DFT results

- Cu(111) with one in four surface atoms substituted by Ni: r2SCAN+rVV10 (remark: the added element's arrangement is assumed) WF 5.00 eV
- Ni2Si (space group Pnma), (100) surface, outer planes as cut: Ni/Si/Si/Ni at depths of 0.0/0.2/0.6/0.8 Å, axes: 5.0 × 3.7 × 7.0 Å: RPBE//rev-vdW-DF2 (remark: not checked against measurements) WF 4.49 eV [experiment: Ni2Si (Pnma): work function 4.94 eV]
- (310)-oriented CuAl surface (space group C2/m), outer planes as cut: Al/Cu/Al/Cu at depths of 0.0/0.3/0.7/0.9 Å, axes: 12.1 × 4.1 × 6.9 Å: RPBE//rev-vdW-DF2 (remark: not checked against measurements) WF 4.41 eV
- (100)-oriented scandium trialuminide surface (space group Pm-3m), outer planes as cut: Al2/AlSc/Al2/AlSc at depths of 0.0/2.0/4.1/6.1 Å: r2SCAN+rVV10//rev-vdW-DF2 (remark: not checked against measurements) WF 4.42 eV
- (101)-oriented pentamolybdenum trisilicide surface (space group I4/mcm), outer planes as cut: Si/Mo/Mo/Si at depths of 0.0/0.4/1.1/1.5 Å, axes: 9.7 × 9.7 × 4.9 Å: r2SCAN+rVV10//rev-vdW-DF2 (remark: not checked against measurements) WF 4.43 eV
- RuAl (space group Pm-3m), (430) surface, unreconstructed, vicinal to (110), lowest-energy edge termination in PBEsol at midway chemical potentials, whose least coordinated atom is Al with 8 neighbours, with 0.5 more Al atoms per period than the crystal and its terraces would have: DFT (PBEsol) (remark: not checked against measurements) WF 4.63 eV
- CoSi2 (space group Fm-3m), (111) surface, outer planes as cut: Si/Co/Si/Si at depths of 0.0/0.8/1.5/3.1 Å: rev-vdW-DF2 (remark: not checked against measurements) WF 5.22 eV [experiment: CoSi2 (Fm-3m): work function 4.62 eV (polycrystal)]
- (001)-oriented hafnium disilicide surface (space group Cmcm), C49 structure, axes c < a < b, 18.2 Å slab, relaxed in the 1×1 cell, cut between atomic planes 1.82 Å apart, with Hf and Si outermost on both sides: r2SCAN meta-GGA WF 4.38 eV
- (100)-oriented titanium disilicide surface (space group Fddd), axes: 4.8 × 8.3 × 8.5 Å: RPBE//rev-vdW-DF2 (remark: not checked against measurements) WF 3.76 eV [experiment: TiSi2 (Fddd): work function 3.95 eV]
- Al (space group Fm-3m), cleavage through a sheet of Zn on Al sites in the (111) plane, 3.63 Zn per nm² or 1 per 4 primitive cells of the plane, neutral cell, cut between atomic planes 2.30 Å apart, with Zn on the relaxed surface after cleaving: r2SCAN meta-GGA WF (of the face with Zn) 4.09 eV
- NiAl (space group Pm-3m), (320) surface, unreconstructed, vicinal to (110), second lowest-energy edge termination in PBEsol at midway chemical potentials, whose least coordinated atom is Ni with 8 neighbours, with 0.5 fewer Al atoms per period than the crystal and its terraces would have: LDA on rescaled PBEsol geometries (remark: not checked against measurements) WF 4.89 eV [experiment: NiAl (Pm-3m): work function 4.8 eV (single crystal, (110) face)]
- (0001)-oriented titanium surface (space group P63/mmc), 18.6 Å thick slab, relaxed (1×1) surface, cleaved between atomic layers 2.32 Å apart: r2SCAN meta-GGA (remark: in r2SCAN the structure is unstable, or nearly so, even before it's strained; r2SCAN probably overstates the clean faces' magnetism) WF 3.99 eV [experiment: Ti (hcp, P63/mmc): work function 4.45 eV ((0001) face)]